First-principles data

Measurements on BaGe2 (I41/amd) find a volume of 27.76 Å³/atom (diffraction). Calculations on barium digermanide (space group P-3m1) with r2SCAN yield an average volume per atom of 27.9 Å^3/atom.
Calculations on BaMgCoGa2 (space group P4/mmm) with SOGGA yield a N(E) within ~0.4 eV of E_F of 0.510 states/eV per atom.
With r²SCAN+SOC, we obtain for MgHfNbC (space group P2/m) (1/1 superlattice) a formation enthalpy of -0.45 eV/atom.
With MACE-MPA-0 (machine-learned potential), we obtain for LiPdCu6 (space group P4/nmm) (2/2 superlattice) a G_VRH of 45.27 GPa, a polycrystalline Young's modulus (Hill) of 119.7 GPa, a polycrystalline Poisson's ratio ν (Hill average) of 0.322, a polycrystalline longitudinal sound velocity of 4.595 km s⁻¹, a polycrystalline shear wave velocity of 2.355 km s⁻¹ and a Debye temperature from elastic constants of 337.7 K.
Calculations on HfFeZn2Ag2 (space group P-4m2) (2/2 superlattice) with AM05 yield a total magnetic moment per atom of 0.28 μ_B/atom.
Calculations on ordered Ta0.5Nb0.5As2 (space group P2/c) (2/2 superlattice) with LDA (remark: doubtful: it includes the strain energy of another functional's geometry) yield a formation enthalpy of -0.55 eV/atom.
Calculations on PbCdSTe (space group R3m) with PET-OMAD-S (machine-learned potential) yield an average volume per atom of 31.9 Å^3/atom.
Calculations on AgHgAl2O4 (space group P-6m2) with LDA yield a N(E) within ~0.4 eV of E_F of 0.315 states/eV per atom.
Calculations on HfSnPb (space group C2/m) (2/2 superlattice) with rMS-RPBEl yield a N(E) within ~0.4 eV of E_F of 0.421 states/eV per atom.
With HSE06, we obtain for Ta2Zr2In2AlGa (space group P4mm) (2 + 2 superlattice) a formation enthalpy of -0.27 eV/atom.
Calculations on Fe2Pt3Ni (space group P4/mmm) with r2SCAN yield a formation enthalpy of -0.27 eV/atom.
With MACE-MPA-0 (machine-learned potential), we obtain for SrPd2Al (space group Pmmn) an average volume per atom of 22.8 Å^3/atom.